Computed values

1. ordered In0.25Al0.75Sb in #121: DFT-HSE06 a 6.260 Å, length of lattice vector c 12.51 Å
2. Sn4Ge4SSe7 in #6: r2SCAN+rVV10 a 4.567 Å, lattice parameter b 7.864 Å, length of lattice vector c 11.15 Å
3. Fe3C (iron carbide) in #167: DFT-PBEsol a 4.559 Å, length of lattice vector c 12.81 Å
4. Al5P2As2Sb in R3m, Si substituting for P (site 1 of 2), 1 in 8: DFT-r2SCAN a 4.015 Å, length of lattice vector c 49.87 Å, average bond length at the dopant site (4 nearest neighbors) 2.408 Å, relative variation of the volume per atom 0.404 %
5. rhombohedral Sb2Te3 in R-3m, Si substituting for Te (3-fold site), 8.33% Si: r2SCAN+rVV10 a 4.223 Å, length of lattice vector c 30.48 Å, average bond length at the dopant site (3 nearest neighbors) 2.722 Å, relative variation of the volume per atom -4.765 %
6. SrSiO3 (strontium metasilicate) in #221, rhenium substituting for silicon, 1 of 8 replaced: DFT-r2SCAN a 3.704 Å, average bond length at the dopant site (6 nearest neighbors) 1.990 Å, relative variation of the volume per atom 3.873 %
7. Sc3SiSe2 in #71, sulfur substituting for selenium, with 10% sulfur: DFT-r2SCAN a 3.848 Å, lattice parameter b 5.432 Å, length of lattice vector c 11.67 Å, average bond length at the dopant site (6 nearest neighbors) 2.698 Å, relative variation of the volume per atom -0.850 %
8. Sr2CoGe2O7 in P-421m, Ga substituting for Co, 1 in 4: DFT-PBEsol a 8.121 Å, length of lattice vector c 5.334 Å, average bond length at the dopant site (4 nearest neighbors) 1.854 Å, relative variation of the volume per atom 0.259 %
9. WAl5 in #182, ruthenium substituting for tungsten, 1 of 6 replaced: DFT-r2SCAN a 4.862 Å, length of lattice vector c 8.804 Å, average bond length at the dopant site (12 nearest neighbors) 2.762 Å, relative variation of the volume per atom -0.611 %
10. ZnHfN2 in #166: DFT-HSE06 a 3.316 Å, length of lattice vector c 17.29 Å, ρ_calc 8.226 g/cm3, average distance from each atom to its closest neighbor 1.907 Å, min. internuclear distance 1.812 Å
11. MgNi2Cu3 in #12: DFT-PBEsol a 8.833 Å, lattice parameter b 5.094 Å, length of lattice vector c 6.927 Å
12. MgAgBi, (110)-oriented film, thickness ≈ 12 Å: DFT-PBEsol a 4.692 Å, lattice parameter b 6.636 Å, average distance from each atom to its closest neighbor 2.801 Å, out-of-plane distance between the outermost atoms 9.816 Å
13. Y2Cr2C3 in C2/m, N substituting for C (3-fold site), 1 in 12: DFT-r2SCAN a 10.39 Å, lattice parameter b 3.360 Å, length of lattice vector c 5.541 Å, average bond length at the dopant site (3 nearest neighbors) 1.971 Å, relative variation of the volume per atom -0.598 %
14. SnSi5 in #1: DFT-r2SCAN a 3.978 Å, lattice parameter b 7.974 Å, length of lattice vector c 8.905 Å
15. IrNi3Si4 in #146, cobalt substituting for nickel, 1 of 12 replaced: DFT-r2SCAN a 6.403 Å, length of lattice vector c 7.879 Å, average bond length at the dopant site (13 nearest neighbors) 2.583 Å, relative variation of the volume per atom -0.378 %
16. Ba4Ca5 in I4/mmm, Sr substituting for Ba, 1 in 12: DFT-r2SCAN a 12.42 Å, length of lattice vector c 6.147 Å, average bond length at the dopant site (12 nearest neighbors) 4.238 Å, relative variation of the volume per atom -0.679 %
17. SrGeV2O8 in P-3: DFT-r2SCAN a 5.256 Å, length of lattice vector c 6.795 Å
18. BeCd4SSe4 in #160: DFT-HSE06 a 4.161 Å, length of lattice vector c 51.72 Å, ρ_calc 5.183 g/cm3, average distance from each atom to its closest neighbor 2.495 Å, min. internuclear distance 2.194 Å
19. Ag2PdO2 in #71: DFT-r2SCAN a 3.014 Å, lattice parameter b 4.557 Å, length of lattice vector c 9.934 Å, ρ_calc 8.621 g/cm3, average distance from each atom to its closest neighbor 2.140 Å, min. internuclear distance 2.047 Å; vs observed: a = 3.008 Å (X-ray powder diffraction, on the paper's own axes)
20. ordered Sn0.125Ge0.75Si0.125 in #8, antimony substituting for germanium (site 4 of 12), 1 of 36 replaced: DFT-r2SCAN a 7.091 Å, lattice parameter b 4.094 Å, length of lattice vector c 26.83 Å, average bond length at the dopant site (4 nearest neighbors) 2.652 Å, relative variation of the volume per atom 1.374 %
21. pyrochlore gadolinium titanate, calcium substituting for gadolinium, 1 of 8 replaced: DFT-PBEsol a 10.12 Å, average bond length at the dopant site (2 nearest neighbors) 2.190 Å, relative variation of the volume per atom -0.023 %
22. NbOBrI2 in C2, Sn substituting for Nb, 16.7% Sn: r2SCAN+D3(BJ) a 14.46 Å, lattice parameter b 3.880 Å, length of lattice vector c 12.30 Å, average bond length at the dopant site (2 nearest neighbors) 2.052 Å, relative variation of the volume per atom -0.002 %
23. Ga5AlP6 in #115: DFT-r2SCAN a 3.861 Å, length of lattice vector c 16.35 Å
24. ordered In0.625Ga0.375Se in #6, antimony substituting for selenium (site 8 of 8), 1 of 16 replaced: r2SCAN+D3(BJ) a 6.811 Å, lattice parameter b 3.935 Å, length of lattice vector c 16.67 Å, average bond length at the dopant site (3 nearest neighbors) 2.787 Å, relative variation of the volume per atom 1.118 %